{"formula": "BeHg2Zn2Te5", "sg": "R3m, no. 160", "xc": "HSE06 hybrid DFT", "calculated smallest direct gap [eV]": 1.133}
{"formula": "W2Nb2GeSi7", "sg": "P4mm, no. 99", "xc": "SOGGA11", "calculated band gap [eV]": 0.00}
{"formula": "Sb2Se2Te", "sg": "R3m, no. 160", "case": "ε_[1-100] = +1.2%, uniaxial", "xc": "DFT-LDA", "volume [Å³/atom]": 27.3, "lab value": "unstrained Sb2Se2Te (R3m): volume 28.79 Å³/atom (diffraction)"}
{"formula": "LuScAs2O8", "sg": "I-4m2, no. 119", "case": "strained +4.5% in shear between [001] and [100]", "xc": "r2SCAN meta-GGA", "calculated smallest direct gap [eV]": 4.635}
{"formula": "CaPdSn", "sg": "P4/nmm", "case": "on the lattice of CaNiSn", "xc": "SevenNet-l3i5 (machine-learned potential)", "remark": "without LO-TO splitting", "top optical phonon [cm-1]": 209}
{"formula": "Ba2FeGa", "sg": "R3m, no. 160", "xc": "DFT (PBEsol)", "volume [Å³/atom]": 34.4}
{"formula": "VMo2CrO6", "sg": "R3, no. 146", "case": "under 2 GPa", "xc": "r2SCAN+rVV10", "volume [Å³/atom]": 9.6}
{"formula": "Cd3ZnS3Te", "sg": "R3m", "xc": "TASK", "hole mass (harmonic mean over directions) [m_e]": 0.425}
{"formula": "HgMn3S2Te2", "sg": "R3m", "xc": "r2SCAN meta-GGA", "remark": "not the ground state; without LO-TO splitting", "top optical phonon [cm-1]": 306}
{"formula": "Ba2AlSi", "sg": "Amm2, no. 38", "xc": "SevenNet-0 (machine-learned potential)", "remark": "without LO-TO splitting", "top optical phonon [cm-1]": 254}
{"formula": "AlInGa2S4Se2", "sg": "P1, no. 1", "xc": "HSE06 hybrid DFT", "lowest optical phonon at the zone centre (negative if imaginary) [cm⁻¹]": 45.03}
{"formula": "ScCu3Ga2O6", "sg": "P-3m1, no. 164", "case": "using the ScCu3In2O6 cell parameters", "xc": "rev-vdW-DF2", "calculated band gap [eV]": 0.31}
{"formula": "Cd3HgTe4", "sg": "R3m, no. 160", "case": "+2.25% [1-100] uniaxial strain, lateral dimensions fixed", "xc": "Stillinger-Weber (force field)", "energy relative to the unstrained cell [meV/atom]": 3.640, "uniaxial stress, positive in tension [GPa]": 1.516}
{"formula": "LaLuCu2O2Se2", "sg": "P4mm, no. 99", "case": "+2% equibiaxial strain in (100), other strain components zero", "xc": "r2SCANh", "calculated band gap [eV]": 1.93}
{"formula": "Na2CdGeSe4", "sg": "I-4, no. 82", "xc": "PET-MAD-S 1.6 (machine-learned potential)", "energy of formation [eV/atom]": -0.85}
{"formula": "WCo2Cu", "sg": "I4/mmm", "case": "on the lattice of WRh2Cu", "xc": "r2SCAN meta-GGA", "mean distance to the nearest neighbour [Å]": 2.653, "mean distance from the Co site to its 12 nearest neighbours [Å]": 2.684}
{"formula": "Ba2AgP", "sg": "R3m", "xc": "PET-MAD-S 1.6+D3(BJ) (machine-learned potential)", "remark": "without LO-TO splitting", "top optical phonon [cm-1]": 204}
{"formula": "NbPt3", "sg": "Pm-3m, no. 221", "xc": "HSE06 hybrid DFT", "density of states within about 0.4 eV of the Fermi level [states/eV per atom]": 0.948, "highest zone-centre vibration of the computed cell [cm⁻¹]": 168.0}
{"formula": "In2GaAl3Sb6", "sg": "C222", "xc": "SOGGA11-X", "calculated band gap [eV]": 2.58}
{"formula": "Hf4TiS6Se4", "sg": "P3m1, no. 156", "xc": "r2SCAN+D3(BJ)", "remark": "doubtful", "mean electron mass [m_e]": 1.11}
{"formula": "AsSeCl", "sg": "P3m1", "xc": "SG4", "mean electron mass [m_e]": 0.28}
{"formula": "In3AlSbAs3", "sg": "Amm2, no. 38", "xc": "PET-OMat-S (machine-learned potential)", "elastic Debye temperature [K]": 242.7}
{"formula": "LiYS2", "sg": "I41/amd", "case": "+1.6% biaxial strain in the (001) plane, other dimensions held", "xc": "mBEEF", "energy relative to the unstrained cell [meV/atom]": 5.237, "mean in-plane stress, positive in tension [GPa]": 2.596}
{"formula": "Mg3BiI3", "sg": "Pm, no. 6", "xc": "r2SCAN meta-GGA", "bulk modulus [GPa]": 13}
{"formula": "Ba2CN2Br2", "sg": "C2/m, no. 12", "case": "-1.5% equibiaxial strain in (001), other strain components zero", "xc": "DD-RSH-CAM+SOC", "calculated band gap [eV]": 6.49}
{"formula": "Zr2Zn3In", "sg": "Pmm2", "xc": "SevenNet-0 (machine-learned potential)", "remark": "without LO-TO splitting", "top optical phonon [cm-1]": 211}
{"formula": "CsGeSbI6", "sg": "P312", "xc": "HSE06 hybrid DFT", "calculated band gap [eV]": 3.04}
{"formula": "Sr2K2AsPO8", "sg": "Amm2", "xc": "r2SCAN+D3(BJ)", "mean electronic relative permittivity": 2.653, "long-wavelength refractive index (mean over directions)": 1.629}
{"formula": "Mo2AsP", "sg": "Imm2, no. 44", "xc": "LAK", "density of states within about 0.2 eV of the Fermi level [states/eV per atom]": 0.613, "mean Fermi velocity [10⁵ m/s]": 3.726}
{"formula": "ScMnFe2Co2", "sg": "Imm2, no. 44", "xc": "r2SCAN+rVV10", "energy of formation [eV/atom]": -0.24}
{"formula": "K2PbSeTe", "sg": "P21/m", "xc": "r2SCAN meta-GGA", "mean electronic relative permittivity": 5.028, "long-wavelength refractive index (mean over directions)": 2.242}
{"formula": "NaLaTe2", "sg": "R-3m, no. 166", "xc": "PET-OMat-S (machine-learned potential)", "remark": "without LO-TO splitting", "top optical phonon [cm-1]": 149}